AgAl2AsSe2 in No. 119 | MS0 | volume 24 Å³/atom
GaAl2N3 in No. 164 | PET-OMat-S (machine-learned potential) | volume 9 Å³/atom
Zr2Al in No. 189 | r2SCAN | volume 21 Å³/atom
Mg2MnHgTe4 in P3m1 | r2SCAN (remark: not the ground state) | volume 34 Å³/atom
Ge3Sn6C in No. 160, 1.5 GPa | HSEsol | volume 26 Å³/atom
MoSnS4 in No. 82 | mBEEF | volume 31 Å³/atom
Mg2HgZn3Te6 in No. 156 | HSE06 | volume 32 Å³/atom
GeS in P213 | PET-MAD-S 1.6 (machine-learned potential) | volume 23 Å³/atom; vs measured: GeS (Pnma): volume 20.54 Å³/atom (diffraction)
RbNaZn2P2 in No. 99 | r2SCAN | volume 23 Å³/atom
Sc6PtAl2 in No. 189 | r2SCAN | volume 22 Å³/atom
TiNb3S8 in C2/m | vdW-DF3-opt2 | volume 19 Å³/atom
NiAs-type AuSn, -0.5% [11-20] uniaxial strain | SOGGA (remark: doubtful: the k-mesh, or the interpolation on it, may be too coarse) | volume 22 Å³/atom; vs measured: unstrained AuSn (P63/mmc): volume 22.35 Å³/atom (diffraction)
K3Ta2BiO9 in No. 164, under biaxial strain of +2.25% in the (0001) plane | PBEsol | volume 14 Å³/atom
RbKH2Cl4 in I422 | PET-OMat-S+D3(BJ) (machine-learned potential) | volume 25 Å³/atom
GaSe in Pnnm | HSE06 | volume 27 Å³/atom; vs measured: GaSe (P63/mmc): volume 24.13 Å³/atom (diffraction)
Mo4Pt3Ag in No. 35 | r2SCAN | volume 15 Å³/atom
Zn2AlGa3O8 in No. 166 | r2SCAN+D4 | volume 10 Å³/atom
LiNaMoO4 in No. 82 | SevenNet-0 (machine-learned potential) | volume 17 Å³/atom
TiWZn4 in No. 123 | HSE06 | volume 15 Å³/atom
Li2RuBr6 in No. 148 | r2SCAN+rVV10 | volume 24 Å³/atom
BiAsSe in No. 12, 1 GPa | BEEF-vdW | volume 29 Å³/atom
Pb2CdS3 in Immm | HSE06 | volume 24 Å³/atom
As2OS2 in No. 1 | r2SCAN+D3(BJ) | volume 21 Å³/atom
Y6P3TeS2 in No. 12 | PET-OMAD-S (machine-learned potential) | volume 22 Å³/atom
PtPb2 in No. 225 | PBEsol | volume 25 Å³/atom
BeMgCd2TeSe3 in No. 8 | r2SCAN | volume 26 Å³/atom
SnSi4C in No. 44, 8 GPa | HISS | volume 17 Å³/atom
SnO in No. 29 | r2SCAN+rVV10 | volume 19 Å³/atom; vs measured: SnO (P4/nmm): volume 18.13 Å³/atom (296 K, diffraction)
rutile GeO2 in No. 136 | LDA | volume 9 Å³/atom; vs measured: volume 9.23 Å³/atom (diffraction)
Ta2W4Mo in No. 166, +1.6% [0001] uniaxial strain | PBEsol | volume 16 Å³/atom
B1 CdSe, 1 GPa | LDA | volume 21 Å³/atom; vs measured: CdSe (P63mc) at ambient pressure: volume 28.05 Å³/atom (diffraction)
Mo2Ru in No. 123 | r2SCAN+SOC | volume 15 Å³/atom